{"formula": "Ti₇Cu₃Al₄", "sg": "P4mm", "xc": "GGA-PBE", "density of states within about 0.4 eV of the Fermi energy [states/eV per atom]": 0.979, "spin polarization ratio near the Fermi energy [%]": 0.83}
{"formula": "Ni₂FeSi", "sg": "Fm-3m", "case": "using the Ru₂FeSi cell parameters", "xc": "r²SCAN", "net magnetization [μ_B/atom]": 0.9}
{"formula": "Pt", "sg": "Fm-3m", "xc": "r²SCAN", "average volume per atom [Å³/atom]": 15, "measured": "volume 15.08 Å³/atom (diffraction)"}
{"formula": "Sr₂Hg₄TlIn", "sg": "R-3m", "xc": "GGA-PBEsol", "density of states within about 0.2 eV of the Fermi energy [states/eV per atom]": 0.479}
{"formula": "InBAsP", "sg": "Pmn2₁", "xc": "PET-OMat-S (machine-learned potential)", "bulk modulus B [GPa]": 82}
{"formula": "CsCl-type nickel monoaluminide", "case": "uniaxial strain ∥ [111]: +2%, transverse dimensions constant", "xc": "GGA-PBEsol", "average nearest-neighbour interatomic distance [Å]": 2.485, "minimum first-shell coordination distance d_min of Ni [Å]": 2.485, "longest Ni–X distance (X = first-shell neighbor) [Å]": 2.529}
{"formula": "Mn₂OS", "sg": "P-4m2", "xc": "RPBE", "maximum site-projected spin moment [Bohr magnetons]": 3.987}
{"formula": "Sn2WReS8", "sg": "Pmm2", "xc": "r²SCAN", "remark": "doubtful: it includes the strain energy of another functional's geometry", "E_f [eV per atom]": -0.3}
{"formula": "Zr₄V₄W₃Re", "sg": "C2/m", "case": "under uniaxial strain of -1% in the [100] direction", "xc": "AM05", "average volume per atom [Å³/atom]": 17}
{"formula": "ordered MgS₀.₈Te₀.₂", "sg": "I-4m2", "xc": "PET-OMat-S (machine-learned potential)", "elastic modulus C44 [GPa]": 22.38, "polycrystalline Poisson's ratio ν (Hill average)": 0.341, "polycrystalline longitudinal elastic wave velocity v_l [km/s]": 5.367, "transverse acoustic velocity v_T in polycrystalline form [km/s]": 2.639, "Debye temperature from elastic wave velocities [K]": 301.4}
{"formula": "MnFePtNi₅", "sg": "Amm2", "xc": "MACE-MPA-0 (machine-learned potential)", "average volume per atom [Å³/atom]": 12}
{"formula": "delta-tungsten mononitride", "sg": "P-6m2", "case": "under uniaxial strain of -0.5% in the [1-100] direction", "xc": "GGA-PBEsol", "remark": "without LO-TO splitting", "highest Γ-point phonon frequency [1/cm]": 483}
{"formula": "Mo3Al5", "sg": "P4/mmm", "xc": "r²SCAN", "average volume per atom [Å³/atom]": 15}
{"formula": "MgGeSn4O6", "sg": "P4mm", "case": "at 4.5 GPa", "xc": "rev-vdW-DF2", "average volume per atom [Å³/atom]": 15}
{"formula": "Ti5Pt3Si8", "sg": "Pm", "xc": "GGA-PBEsol", "density of states within about 0.4 eV of the Fermi energy [states/eV per atom]": 0.511}
{"formula": "Pb₅SnS₃Se₃", "sg": "Cm", "xc": "GGA-PBE", "remark": "doubtful", "orientationally averaged effective hole mass (harmonic average) [m₀]": 0.151}
{"formula": "NbW₂Si₆", "sg": "Fmmm", "xc": "GGA-PBEsol", "average volume per atom [Å³/atom]": 14}
{"formula": "Si₂CGe", "sg": "P3m1", "case": "under uniaxial strain of -2.4% in the [0001] direction", "xc": "PET-OMat-S (machine-learned potential)", "lowest q = 0 optical phonon frequency ν_opt (minus sign if imaginary) [1/cm]": 116.3}
{"formula": "rocksalt rubidium hydride", "xc": "r²SCAN", "electron effective mass m* [m₀]": 0.49}
{"formula": "Ca₃AsPO₈", "sg": "R3m", "xc": "LAK", "remark": "doubtful", "orientationally averaged effective hole mass (harmonic average) [m₀]": 2.355}
{"formula": "gallium(III) phosphide", "sg": "F-43m", "case": "using the InP cell parameters", "xc": "GGA-PBEsol", "polycrystalline longitudinal elastic wave velocity v_l [km/s]": 4.772, "transverse acoustic velocity v_T in polycrystalline form [km/s]": 3.350, "Debye temperature from elastic wave velocities [K]": 368.7, "measured": "unstrained GaP (sphalerite, F-43m): Debye temperature 446 K"}
{"formula": "In₄AlN₂As₃", "sg": "C2", "xc": "PET-MAD-S 1.6 (machine-learned potential)", "average volume per atom [Å³/atom]": 21}
{"formula": "RbTlBi₂O₄", "sg": "C2", "case": "uniaxial strain ∥ [100]: +2%, transverse dimensions constant", "xc": "PBE+D3(BJ)", "remark": "doubtful: the k-points may have missed a band edge, or a crossing of bands", "electron effective mass m* [m₀]": 0.67}
{"formula": "ordered Hf₀.₅Zr₀.₅O₂", "sg": "P2₁", "case": "-3.6% biaxial strain in (001), no Poisson relaxation", "xc": "GGA-PBEsol", "direction-averaged in-plane stress σ_ip (positive for tension) [GPa]": -21.94}
{"formula": "PtAgCu₂", "sg": "P2/m", "xc": "GGA-PBE", "density of states within about 0.2 eV of the Fermi energy [states/eV per atom]": 0.338, "average Fermi velocity [10⁵ m/s]": 7.376}
{"formula": "Sr₃Ti₂SnO₉", "sg": "P4/mmm", "case": "under uniaxial strain of +1.2% in the [100] direction", "xc": "GGA-PBE", "electron effective mass m* [m₀]": 0.65}
{"formula": "VGeSi", "sg": "F222", "case": "using the TiGeSi cell parameters", "xc": "MS2", "density of states within about 0.2 eV of the Fermi energy [states/eV per atom]": 0.685}
{"formula": "Li2PtF6", "sg": "P42/mnm", "case": "+3% biaxial strain in the (001) plane", "xc": "GGA-PBEsol", "remark": "doubtful", "electron effective mass m* [m₀]": 2.40}
{"formula": "Mg₂GeO₂S₂", "sg": "Cm", "xc": "GGA-PBEsol", "average volume per atom [Å³/atom]": 15}
{"formula": "Sb₂STe₂", "case": "isolated sheet, in-plane strain: +0.75%, biaxial", "xc": "HSE", "calculated band gap E_g [eV]": 1.1}
{"formula": "ordered Ge₀.₅Si₀.₅O₂", "sg": "P2₁", "case": "under biaxial strain of -0.8% in the (001) plane", "xc": "GGA-PBEsol", "orientationally averaged effective hole mass (harmonic average) [m₀]": 2.622, "E_strained − E_unstrained [meV per atom]": 0.555, "direction-averaged in-plane stress σ_ip (positive for tension) [GPa]": -0.368}
{"formula": "ordered Ta₀.₅Nb₀.₅P", "sg": "P4/mmm", "xc": "PET-OMat-S (machine-learned potential)", "lowest q = 0 optical phonon frequency ν_opt (minus sign if imaginary) [1/cm]": -157.6}